compound & symmetry & case & method & result & measured \\
\hline
KCdSb & P63/mmc, #194 & - & r2SCAN & net spin moment 0.00 μ_B/atom & - \\
La2CeO5 & Imm2, #44 & nonmagnetic calculation & r2SCAN & bulk modulus 120 GPa & - \\
Th4SbTe3 & Pm-3m, #221 & - & r2SCAN & calculated bandgap energy 0.00 eV & - \\
AlRh(BO3)2 & R-3, #148 & - & r2SCAN & clamped-ion permittivity ε∞ computed with the r2SCAN functional 4.34 & - \\
lithium magnesium germanate & C2/m, #12 & - & PBEsol & volume per atom 8.7 A^3/atom & - \\
MgIn2SnP4 & I-42m, #121 & - & r²SCAN+rVV10 & formation energy per atom -0.38 eV per atom & - \\
LaCd2SbO6 & R3, #146 & - & r2SCAN & volume per atom 14.1 A^3/atom & - \\
Pd2Ga & Pnma & - & LDA & volume per atom 13.9 A^3/atom & volume = 14.43 Å³/atom (295 K, diffraction) \\